DFT results

rhombohedral ordered Ta0.5Nb0.5S2 (#160), 1/1 superlattice by DFT (LDA) → volume 17.8 Å³/atom
K6OS2 (P-3m1) by DFT (LDA) → mean electron effective mass 0.31 m_e
cubic SrGeO3 (#221) by DFT-PBEsol → formation energy -2.32 eV/atom
tetragonal KNbO3 by DFT-r2SCAN → reflectance at 589 nm 17.47 %, refractive index at 589 nm 2.436, extinction coefficient at 589 nm 0.000, refractive index at 193 nm 0.831, extinction coefficient at 193 nm 0.806; vs expt.: KNbO3 (amorphous): refractive index 2.119 (barrier layer amorphised by He ion implantation, waveguide mode profiling)
Hf2Ti3Rh (R-3m) by DFT-r2SCAN → formation energy -0.36 eV/atom
tetragonal CeSnO4 (#123), 1/1 superlattice by MS-PBEl → formation energy -2.27 eV/atom
monoclinic Bi2VSbO8 (#13), 2/2 superlattice by WC (remark: doubtful: it includes the strain energy of another functional's geometry) → formation energy -1.58 eV/atom
tetragonal AlSb (#136) by PBEsol+D3(BJ) → onset of strong absorption (10 per μm) 2.143 eV, reflectance at 589 nm 41.23 %, refractive index at 589 nm 4.552, extinction coefficient at 589 nm 0.396, refractive index at 193 nm 0.712, extinction coefficient at 193 nm 2.212; vs expt.: AlSb (F-43m): refractive index 3.2 (298 K)
Hf2SiGeO8 (P2/c), 2 + 2 superlattice by DFT-r2SCAN → calculated band gap 5.58 eV
YGa2 (Fd-3m) by DFT-PBEsol → volume 18.9 Å³/atom; vs expt.: YGa2 (P6/mmm): volume 21.05 Å³/atom (diffraction)
trigonal Ag2AlGaS4 (#156), 2/2 superlattice by DFT-r2SCAN → hole mass (harmonic mean over directions) 0.707 m_e
tetragonal Be8CoIrAl2 (#115), 2/2 superlattice by PET-OMat-S (machine-learned potential) → volume 9.2 Å³/atom
Zr4TaWAu2 (Pmma), 2 + 2 superlattice by DFT-r2SCAN → density 11.86 g/cm³, mean distance to the nearest neighbour 2.899 Å, lattice constant a 4.825 Å, lattice constant b 6.753 Å, lattice constant c 9.659 Å, mean distance from W to its 8 nearest neighbours 2.884 Å
CaAsH (R3m) by DFT-PBEsol (remark: doubtful: the gap is so narrow that the bands may be inverted) → mean electron effective mass 0.32 m_e
Li4CaPbP2H2 (Amm2), 1 + 1 superlattice by DFT-PBEsol → volume 15.2 Å³/atom
tetragonal Ta4MoWFe2 (#123), 1/1 superlattice by DFT (LDA) → longitudinal speed of sound in a polycrystal 4.877 km/s, transverse speed of sound in a polycrystal 2.321 km/s, elastic Debye temperature 316.4 K